m-LiMnO₂ was studied in SCAN (remark: not the ground state), where its magnetic moment equals 1.00 μB per atom.

Within LDA, L12-ordered CoPt₃ (+3% biaxial strain in the (001) plane, other dimensions held) is found to have a magnetic moment of 0.76 μB per atom. Measurements on unstrained Co0.25Pt0.75 (Pm-3m) find a saturation moment per atom of 0.7 μB.

triclinic MnW₂Co₃Pt₃Ni₃ (P1̄, no. 2) was studied in HSE06, where its magnetic moment equals 1.06 μB per atom.

Within r2SCAN, tetragonal TiCr₃Al₂ (P4/mmm, no. 123) (remark: doubtful) is found to have a magnetic moment of 1.27 μB per atom.

corundum-type V2O3 (R-3c) (+2.4% uniaxial strain along [0001]) was studied in rVV10, where its magnetic moment equals 0.49 μB per atom.

hexagonal VWS₂Te₂ (P6̄m2, no. 187) was studied in r2SCAN+rVV10, where its magnetic moment equals 0.19 μB per atom.

Within HSE06, trigonal TiMnTe₄ (P3̄m1, no. 164) (at 1.5 GPa) is found to have a magnetic moment of 0.52 μB per atom.

tetragonal FePd₃ (P4/mmm, no. 123) was studied in rVV10, where its magnetic moment equals 0.00 μB per atom. As measured, FePd3 (Cu3Au type, Pm-3m) has a saturation moment per atom of 1.09 μB (0 K, ordered state).

rhombohedral Ti₃VO₆ (R3, no. 146) was studied in r2SCAN+rVV10, where its magnetic moment equals 0.10 μB per atom.

tetragonal DyRu₂P₂ (I4/mmm, no. 139) was studied in PBEsol, where its magnetic moment equals 0.94 μB per atom.

cubic WFe₂ (Fd3̄m, no. 227) was studied in optB86b-vdW, where its magnetic moment equals 0.64 μB per atom.

rhombohedral ordered EuSe₀.₂₅Te₀.₇₅ (R3̄m, no. 166) was studied in PBEsol, where its magnetic moment equals 3.49 μB per atom.

Within r2SCAN, TiVRu2Si4 (P4/mmm) (on the lattice of TiVNi2Si4) is found to have a magnetic moment of 0.14 μB per atom.

cubic Mn₃Si (Pm3̄m, no. 221) (on the lattice of Mn3Ge) was studied in MS-PBEl, where its magnetic moment equals 1.74 μB per atom.

Within PBEsol, wolframite NiWO₄ (+0.75% biaxial strain in the (010) plane) (remark: not the ground state) is found to have a magnetic moment of 0.33 μB per atom.

BaNi3O4 (Cmmm) (on the lattice of BaCu3O4) was studied in r2SCAN, where its magnetic moment equals 0.25 μB per atom.

orthorhombic Ca₂MgVO₄ (Cmmm, no. 65) was studied in HSE06 (remark: not the ground state), where its magnetic moment equals 0.38 μB per atom.

rhombohedral CoPtF₆ (R3̄, no. 148) was studied in PBEsol, where its magnetic moment equals 0.38 μB per atom.

tetragonal Mn₂FeGa (P4/mmm, no. 123) was studied in PBEsol, where its magnetic moment equals 1.39 μB per atom. Measurements on Mn2FeGa (tetragonal Heusler (D0_22-type), I4/mmm) find a saturation moment per atom of 0.1775 μB (5 K, magnetometry).

monoclinic FeTaTe₃ (P2₁/m, no. 11) was studied in HSE12, where its magnetic moment equals 0.56 μB per atom.

monoclinic Rb₄RuO₄ (C2/m, no. 12) was studied in SCAN+rVV10, where its magnetic moment equals 0.22 μB per atom.

cubic NaMoAl₂F₆ (Fm3̄m, no. 225) (on the lattice of NaMoTl2F6) was studied in MVS, where its magnetic moment equals 0.30 μB per atom.

hexagonal FeGe (P6/mmm, no. 191) was studied in PBEsol, where its magnetic moment equals 0.64 μB per atom. Experimentally, FeGe (P213) has a net moment of 0.5 μB/atom (on a bulk sample).

cubic MnAu₂Ga (Fm3̄m, no. 225) was studied in SCAN+rVV10, where its magnetic moment equals 1.04 μB per atom.